DFT results

PBEsol+DMFT gives HfN4Ti2Zr (R-3m) a largest persistent d-electron local moment in the paramagnet of 0.094 μB and a maximum instantaneous local moment of a d shell of 1.430 μB.
PBEsol predicts that an I(Te) center (next to 2 Cd and 2 Zn) in Cd3S2Te2Zn (Pmm2) (1 in 8) has a theoretical widest DOS gap near the Fermi level EF of 0.491 eV and a theoretical ε(lowest unoccupied) − ε(highest occupied) of 0.000 eV.
PBEsol gives a Pb(Al) center in Al4BaZn3 (P4/mmm) (1 in 16) an energy of substitution of 0.38 eV.
HSEsol predicts that a S(As) center (site 2 of 3) in As5In6Sb (P-1) (1 in 10) has a N(E) within ~0.4 eV of EF of 0.359 states/eV per atom.
HISS+SOC predicts that a V(Te)^0 center (site 4 of 7) in CdTe7Zn6 (R3m) (42-atom cell) has a theoretical widest DOS gap near the Fermi level EF of 1.860 eV and a theoretical ε(lowest unoccupied) − ε(highest occupied) of 1.860 eV.
HSE06 gives the (10-10) AlGa2Rh4Y surface (R-3m) (3.7 Å film) a N(E) within ~0.2 eV of EF of 0.341 states/eV per atom.
r2SCAN predicts that the (100) Al5Pd2Zr surface (I4/mmm) (4.1 Å film) has a N(E) within ~0.2 eV of EF of 0.616 states/eV per atom.
HSE06+D3(BJ) gives a two-dimensional structure of NbS8W3 (Pm) (2 layers) a theoretical energy band gap of 0.00 eV.
r2SCAN predicts that a Vac(Nb)^0 center (site 2 of 2) in N6Nb4TaV (R3) (48-atom cell) has an average displacement of first-nearest-neighbor atoms away from the defect site of 0.065 angstrom and a maximum host-atom displacement Δr_max of 0.074 angstrom.
r2SCAN gives the (110) CaPtZn3 surface (Cmcm) (20.5 Å film) a surface energy per unit area of 1.03 J/m^2.
PBEsol+DMFT gives Mo2S8TaV (P-6m2) a largest persistent d-electron local moment in the paramagnet of 0.559 μB and a maximum instantaneous local moment of a d shell of 1.840 μB.
r2SCAN gives the (11-20) surface of CdZn3S4 (R3m) (5.8 Å film) a theoretical lowest direct bandgap of 2.772 eV. Experiment gives Cd0.25Zn0.75S (alloy, P63mc) a band gap of 3.2 eV (film, optical absorption).
PBEsol gives a Cl(i)^0 center in AsBr2ClSr3 (P4/mmm) (28-atom cell, from the pure elements) a ΔEf of -1.29 eV.
B1WC gives AgCsKSb (P2_1/m) a theoretical widest DOS gap near the Fermi level EF of 1.778 eV and a theoretical ε(lowest unoccupied) − ε(highest occupied) of 1.778 eV.
r2SCAN gives a Cl(S) center (site 5 of 6) in Cd2Hg3S6Zn (P3m1) (1 in 24) an energy of substitution of 0.16 eV.
r2SCAN gives a neutral Co-on-Hf antisite in HfCo2Ga (Fm-3m) (32-atom cell, from the pure elements) a ΔEf of 1.57 eV.
PBEsol predicts that CoNiRu (I4mm) has a unit cell dimension a of 2.551 angstrom and a c-axis lattice parameter of 10.48 angstrom.
MS0 gives Co2Si4Zr3 (C2/m) a N(E) within ~0.4 eV of EF of 0.558 states/eV per atom.
OFR2 gives a neutral Zr vacancy in Zr4IrGa (P4/mcc) (24-atom cell) a N(E) within ~0.4 eV of EF of 1.140 states/eV per atom.
r2SCAN predicts that the (110) Mo2Ta3 surface (I4/mmm) (6.8 Å film) has a nearest-neighbor distance averaged over all atoms of 2.718 angstrom, a film thickness measured between the outermost atomic centers of 4.500 angstrom and a shortest interatomic distance of 2.697 angstrom.
HSE06 predicts that a Zn(Al) center (site 3 of 4) in Al4As4CdS (R3m) (1 in 16) (remark: doubtful) has a M_tot per cell of 0.000 μB and a max. atomic spin moment ms of 0.000 μB.
r2SCAN gives the (10-10) surface of Pb3Sn3S2Se4 (P-3m1) (10.9 Å film) a nearest-neighbor distance averaged over all atoms of 2.777 angstrom, a film thickness measured between the outermost atomic centers of 9.788 angstrom and a shortest interatomic distance of 2.675 angstrom.
rev-vdW-DF2 gives C2HfTa (R-3m) a N(E) within ~0.4 eV of EF of 0.269 states/eV per atom.
PET-OMat-S (machine-learned potential) gives BaSiZn (P6_3/mmc) a ΔHf of -0.37 eV atom⁻¹.